Simulation summary

PBE gives monoclinic B3In2N3P2 in #8 (at 5 gigapascals) a mean electron mass of 0.50 electron masses.
LDA gives delta-NNb an elastic constant C44 of 83.14 GPa, a Poisson's ratio (Hill average) of 0.320, a longitudinal speed of sound in a polycrystal of 7.962 km/s, a transverse speed of sound in a polycrystal of 4.094 km/s and an elastic Debye temperature of 626.6 K. In the lab, NNb (Fm-3m) shows a C44 of 117 GPa (295 K, neutron scattering), a Poisson's ratio of 0.26 (sound velocity) and a Debye temperature of 363 K (calorimetric, heat capacity). In the lab, NNb (hexagonal epsilon-NNb, P63/mmc) shows a longitudinal speed of sound of 8.77 km/s (ceramic, 300 K, ultrasonic interferometry) and a transverse speed of sound of 4.91 km/s (ceramic, 300 K, ultrasonic interferometry).
SevenNet-0 (machine-learned potential) predicts that trigonal As3Cr2Mn in #164 has a shear modulus (Hill average) of 33.30 GPa, a Young's modulus (Hill average) of 85.74 GPa, an elastic constant C11 of 104.3 GPa, an elastic constant C12 of 57.74 GPa, an elastic constant C13 of 45.99 GPa and an elastic constant C33 of 98.78 GPa.
PBE gives Cs4HFBr2 in Cmmm (-1.2% biaxial strain in the (010) plane) a lattice constant a of 11.63 Å, a lattice constant b of 12.55 Å, a lattice constant c of 4.124 Å, a density of 3.924 g/cm³, a mean distance to the nearest neighbour of 3.156 Å and a shortest distance from Cs to its first shell of neighbours of 2.916 Å.
PBEsol gives InAl3O6 in R-3 (remark: doubtful) a hole mass (harmonic mean over directions) of 1.984 m_e.
PBEsol gives colquiriite-type CaCrF6Li (+4.5% shear deformation between [1-100] and [0001]) (remark: doubtful) a mean electron mass of 6.48 electron masses.
BLYP+D3(BJ) gives hexagonal Ga2SSe in #186 (biaxially strained by -0.5% in the (0001) plane) a calculated smallest direct gap of 0.929 eV.
LAK gives Ba2ZrSnO6 in P4/mmm (+3.6% biaxial strain in the (110) plane) a hole mass (harmonic mean over directions) of 1.354 m_e, an energy relative to the unstrained cell of 33.18 meV/atom and a mean in-plane stress, positive in tension of 9.698 GPa.